Q: What does r²SCAN give for VGeAs [P4/nmm]?
A: The calculated band gap is 0.00 eV.

Q: What does r2SCAN+rVV10 give for BaHF [P4/nmm, tetragonal]?
A: The volume is 17.2 Å³ per atom.

Q: What does r²SCAN give for CaLaO4B [Pnma, orthorhombic]?
A: The density is 4.18 g/cm³, the energy above competing phases is 29 meV/atom and the cohesive energy is 6.66 eV/atom.

Task: estimate the r²SCAN result for BaCs3SbTe [P3m1, trigonal].
Answer: energy of formation -1.07 eV per atom

Task: estimate the r²SCAN result for Zr3TcOs2 intermetallic [Immm, orthorhombic].
Answer: density 11.89 g/cm³, energy above competing phases -4 meV/atom, cohesive energy 7.19 eV/atom and states at Fermi level 0.30 per eV per atom

Task: estimate the r²SCAN result for ZrPtAl intermetallic [Pnma, orthorhombic].
Answer: net moment 0.00 μB per atom

Q: What does isotropic Eliashberg theory in PBEsol give for strontium gallium silicide (SrGa2Si) [Cmcm, orthorhombic]?
A: The superconducting temperature by isotropic Eliashberg theory is 0.3 K.

Task: estimate the r²SCAN result for calcium iridium phosphide (Ca2Ir3P) [R-3m, rhombohedral].
Answer: energy of formation -0.68 eV per atom

Q: What does G0W0 from r2SCAN give for HfBa2Si2O8 [P4bm, tetragonal]?
A: The least direct gap by G0W0 from r2SCAN is 7.08 eV and the excess of the least direct gap over the band gap by G0W0 from r2SCAN is 0.00 eV.

Q: What does HSE give for rubidium strontium cadmium oxide (Rb2SrCd2O4) [C2/m, monoclinic]?
A: The calculated least direct gap is 2.67 eV.

Q: What does r²SCAN give for Sr2TaSbO6 [C2/m]?
A: The electronic permittivity is 5.60, the lowest optical vibration at Γ is -183 cm⁻¹ and the highest vibration at Γ, with the longitudinal shift is 753 cm⁻¹.

Task: estimate the GGA-PBE result for iron iridium nitride (Fe3IrN) [Pm-3m, cubic].
Answer: largest atomic moment 2.19 μB, magnetisation 1.63 T, size of the spin polarisation at Fermi level 26 % and lead of parallel spins over the best other order 10 meV per magnetic atom

Task: estimate the a calculation of effective masses (r2SCAN on HSE06's structure, without spin-orbit coupling) result for ZnSiSbAs [Cc].
Answer: hole mass in the lightest direction 0.16 mₑ, hole mass in the heaviest direction 0.45 mₑ, holes' distance to the next band at their edge 0.18 eV, electrons' least distance to the next band, among the states near their edge 0.00 eV, holes' least distance to the next band, among the states near their edge 0.11 eV and distance from the electrons' edge to the other spin's 0.00 eV

Task: estimate the evGW0 result for delafossite AgRhO2 [R-3m].
Answer: calculated band gap 1.28 eV
In experiments on it, the optical gap is 1.7 eV (the onset of absorption, at an unstated temperature, by diffuse reflectance, on a powder in KBr).

Q: What does r²SCAN give for LuPd2 intermetallic [I4/mmm, tetragonal]?
A: The energy of formation is -0.82 eV per atom.

Task: estimate the r2SCAN+rVV10 result for CsRbS [P4/nmm].
Answer: density 3.71 g/cm³, energy above competing phases 33 meV/atom and cohesive energy 2.80 eV/atom

Q: What does r2SCAN+rVV10 give for TlSbO2 [C2/c, monoclinic]?
A: The static permittivity is 14.7.

Task: estimate the r2SCAN+rVV10 with independent particles and HSE06's gap, at long wavelengths result for MoMg2Te2Cl4 [P3m1, trigonal].
Answer: long-wave birefringence by independent particles 0.580 and long-wave refractive index by independent particles 2.67

Q: What does r²SCAN give for Na2AuBi [P63/mmc]?
A: The volume is 26.6 Å³ per atom.

Task: estimate the r²SCAN result for PbSc2Zr2O6 [I4/mmm].
Answer: share of sunlight that a flat surface absorbs 58 % and transmittance of daylight through a film 200 nm thick 6 %

Task: estimate the r²SCAN result for CuScAsI [P-3m1, trigonal].
Answer: electronic permittivity by r2SCAN 9.84

Q: What does r²SCAN give for Rh2SbTe2 [P63/mmc, hexagonal]?
A: The density is 8.57 g/cm³, the energy above competing phases is 40 meV/atom, the cohesive energy is 4.05 eV/atom and the states at Fermi level is 0.40 per eV per atom.

Q: What does r2SCAN+rVV10 give for BaSrMg2Se4 [Cm]?
A: The energy of formation is -1.88 eV per atom.

Task: estimate the r2SCAN, for the best-conducting or the mean polarisation result for Th6C [C2/m].
Answer: energy of the lowest plasmon for the best-conducting or the mean polarisation 12.97 eV